Calculated properties

According to HSE12s, the (010) surface of SrAu2SnSe4 in I222 (11.8 Å film) has a theoretical band-gap energy of 1.46 eV.
At the BEEF-vdW level, $\mathrm{Sn_{Ga}}$ in CaGa$_2$PdPt in No. 119 (1 in 10) (remark: doubtful: it includes the strain energy of another functional's geometry) shows a substitution energy of 0.43 eV.
At the r²SCAN level, Ca$_3$NbO$_8$V in No. 8 shows a hole effective mass m$_h$* harmonically averaged over directions of 2.537 m0.
At the HSEsol level, Mg substituting for Ca in CaHfN2 in R-3m (1 in 16) shows a theoretical largest energy gap near the Fermi level of 1.346 eV and a theoretical E$_{LUMO}$ − E$_{HOMO}$ of 1.346 eV.
According to r²SCAN, SiTaV in No. 62 has a density of electronic states g(E) within roughly 0.4 eV on either side of the Fermi level of 0.397 states/eV per atom.
At the SCAN+rVV10 level, neutral $\mathrm{C_{i}}$ in La$_2$P$_2$Pd$_5$ in No. 123 (36-atom cell, from the pure elements) (remark: doubtful: it includes the strain energy of another functional's geometry) shows an E$_{form}$ of 1.43 eV.
According to GGA-PBEsol, $\mathrm{H_{O}}$ (next to 2 Ga and 1 Ta) in wolframite-type GaO$_4$Ta in No. 13 (1 in 16) has a total spin moment per cell of 1 Bohr magnetons.
According to HSE, ordered In$_{0.5}$Ga$_{1.5}$NSb in No. 5 has a density of electronic states g(E) within roughly 0.4 eV on either side of the Fermi level of 0.047 states/eV per atom.
According to GGA-PBEsol, a (001) slab of GeHfO$_8$Ti$_2$ in No. 71 (9.8 Å film) has an EA of 5.62 eV.
According to vdW-DF2, a 2D form of Se$_2$Ta in No. 166 (2 layers) has a work function of 5.08 eV. Experimentally, Se2Ta (P63/mmc) has a work function of 5.5 eV (film, 4 layers, in-situ ultraviolet photoemission).
At the TASK level, Cu$_2$SnTe$_3$ in No. 44 shows a theoretical band-gap energy of 0.00 eV.
According to r²SCAN, a (010) slab of Cu$_2$NiRh in No. 12 (7.7 Å film) (remark: doubtful) has a work function of 4.50 eV.
At the N12 level, $\mathrm{Ag_{Au}}$ in Al$_2$AuZr$_2$ in No. 127 (1 in 8) (remark: doubtful: it includes the strain energy of another functional's geometry) shows a substitution energy of 1.02 eV.
At the rVV10 level, $\mathrm{Nb_{Mn}}$ in Br$_2$Cl$_2$Mn in No. 2 (1 in 6) shows a total spin moment per cell of 16 Bohr magnetons and a maximum atom-resolved spin moment of 3.515 Bohr magnetons.
According to r2SCAN+SOC, neutral $\mathrm{Vac_{Hf}}$ (next to 4 Ag, 2 Cu and 8 Hf) in AgCuHf$_2$ in No. 99 (32-atom cell, from the pure elements) (remark: doubtful: it includes the strain energy of another functional's geometry) has an E$_{form}$ of 3.05 eV.
According to r2SCAN+SOC, BiMg$_2$Pd in No. 123 has a mean atomic volume of 21.1 Å³ per atom.